At the MS2 level, Al2GaP3 (space group Cmc2_1) (44% unlike-species pairs, Cmc21 ordering) (remark: doubtful: it includes the strain energy of another functional's geometry) shows an energy relative to the Cm order of 0.036 meV/atom.

At the GGA-PBEsol level, Pb2Si3Ge5 (space group I-4m2) (lattice fixed to that of Sn2Si3Ge5) shows a mean distance to the nearest neighbour of 2.452 Å and a mean distance from the Pb site to its 4 nearest neighbours of 2.636 Å.

According to PET-OMAD-S+D3(BJ) (machine-learned potential), Sr2Br3I (space group P-6m2) ((10-10) in-plane biaxial strain of +0.75%) has a volume of 46.0 Å³/atom.

According to PET-OMat-S (machine-learned potential), Pd7Pt7Li2 (space group C2) has an energy of formation of -0.23 eV/atom.

According to GGA-PBEsol, a freestanding sheet of W3S5Te (-0.75% equibiaxial in-plane strain) has an energy relative to the unstrained cell of 1.941 meV/atom and a mean in-plane stress, positive in tension of -1.296 N/m.

At the r²SCAN+rVV10 level, γ-titanium aluminide shows a volume of 16.0 Å³/atom.

According to MACE-MPA-0 (machine-learned potential), Sn6O (space group P-31c) (remark: without LO-TO splitting) has a top optical phonon of 112 cm-1.

According to rev-vdW-DF2, TiMoS4 (space group P-6m2) (remark: doubtful) has a density of states within about 0.2 eV of the Fermi level of 0.193 states/eV per atom.

At the CHGNet 0.3.0 (machine-learned potential) level, Mg7Li (space group P-6m2) ((0001) in-plane biaxial strain of +1%) shows an energy relative to the unstrained cell of 0.739 meV/atom and a mean in-plane stress, positive in tension of 0.524 GPa.

According to GGA-PBE, NbTaSe5 (space group Pmm2) (remark: doubtful: it relaxed to a cell whose proportions differ from the given one's by over 8%) has a volume of 34.4 Å³/atom.

At the GFN1-xTB (tight binding) level, W4Se7Te (space group P3m1) (+2% biaxial strain in the (0001) plane) shows a hole mass (harmonic mean over directions) of 0.648 m_e, an energy relative to the unstrained cell of 8.933 meV/atom and a mean in-plane stress, positive in tension of 3.654 GPa.

At the LDA level, wurtzite beryllium sulfide (space group P6_3mc) (remark: doubtful: it includes the strain energy of another functional's geometry) shows an energy of formation of -1.20 eV/atom. Measurements on BeS (zincblende, F-43m) find a formation enthalpy of -56 kcal/mol (298.15 K, solution calorimetry).

At the GGA-PBE level, BAlP2 (space group R3m) shows a lowest optical phonon at the zone centre (negative if imaginary) of 137.5 cm⁻¹ and a mean electronic relative permittivity of 9.630.

According to HSEsol, SiSn (space group P3m1) has a computed smallest direct gap of 0.934 eV.

According to LDA, GeSi3 (space group Fmm2) ((100) in-plane biaxial strain of +2%) has a volume of 21.9 Å³/atom.

At the rev-vdW-DF2 level, SnVS4 (space group P-3m1) (remark: doubtful) shows a density of states within about 0.2 eV of the Fermi level of 0.315 states/eV per atom and a spin polarisation near the Fermi level of 89.02 %.

At the PET-OMAD-S (machine-learned potential) level, Al2GaIn3N6 (space group P3m1) shows a lowest optical phonon at the zone centre (negative if imaginary) of 50.89 cm⁻¹.

At the AM05 level, Sb2GaP2As (space group Cm) shows a volume of 28.1 Å³/atom.

At the rigid-ion Morse (force field) level, Zr2CaSrO6 (space group P4/mmm) shows an elastic constant C44 of 65.51 GPa, a Poisson's ratio (Hill average) of 0.272, a longitudinal speed of sound in a polycrystal of 8.148 km/s, a transverse speed of sound in a polycrystal of 4.558 km/s and an elastic Debye temperature of 623.8 K.

According to GGA-PBEsol, SiGe (space group P3m1) (ε_biax = +3.6% in the (0001) plane, all other strains zero) (remark: doubtful: the gap is so narrow that the bands may be crossed or inverted) has a computed smallest direct gap of 0.130 eV.

According to PBE+D3(BJ), In2SbAsSeTe5 (space group Pm) (+2% biaxial strain in the (001) plane) has a lattice constant a of 7.330 Å, a lattice constant b of 4.249 Å, a lattice constant c of 9.651 Å, a density of 6.540 g/cm³, a mean distance to the nearest neighbour of 2.909 Å and a shortest distance from Te to its first shell of neighbours of 2.793 Å.

At the r²SCAN level, Zr2CaSr2O7 (space group I4mm) shows a hole mass (harmonic mean over directions) of 1.414 m_e.

According to GGA-PBEsol, WN2 (tungsten dinitride) (space group P-6m2) (uniaxial strain ∥ [1-100]: +1%) has a mean transverse strain of -0.203 %.

At the GGA-PBE level, γ-Nb4N3 (space group I4/mmm) (+1.2% shear strain between [110] and [001]) shows a density of states within about 0.2 eV of the Fermi level of 0.406 states/eV per atom, an energy relative to the unstrained cell of 0.523 meV/atom and a shear stress of 1.164 GPa.

At the PET-OMAD-S (machine-learned potential) level, Al2Ga3InP6 (space group Cm) ((100) in-plane biaxial strain of +1.6%) shows a volume of 21.6 Å³/atom.

According to PET-OMat-S+D3(BJ) (machine-learned potential), SrZrO3 (space group Imma) (-2.4% biaxial strain in the (001) plane, other dimensions held) has an energy relative to the unstrained cell of 17.95 meV/atom and a mean in-plane stress, positive in tension of -9.048 GPa.

According to GGA-PBE, TaSbO5 (space group Pm) (remark: without LO-TO splitting) has a top optical phonon of 860 cm-1.

According to rev-vdW-DF2, Sn4Si4C5Ge3 (space group P3m1) ((0001) in-plane biaxial strain of -2.4%) has a strain normal to the (0001) plane of 0.971 %.

According to WC, YN (yttrium nitride) (space group P6_3/mmc) has an energy relative to the rocksalt structure of 133.9 meV/atom.

According to GGA-PBE, TaVLaO6 (space group P312) has an energy of formation of -2.93 eV/atom.

At the r²SCAN level, SbTiNbO6 (space group P-1) (+0.5% biaxial strain in the (001) plane) shows a volume of 12.4 Å³/atom.

At the r²SCAN level, Li8GeO6 (space group P63cm) (+4.5% uniaxial strain along [1-100]) shows a volume of 9.4 Å³/atom. Experiment gives unstrained Li8GeO6 (P63cm) a volume of 9.37 Å³/atom (diffraction).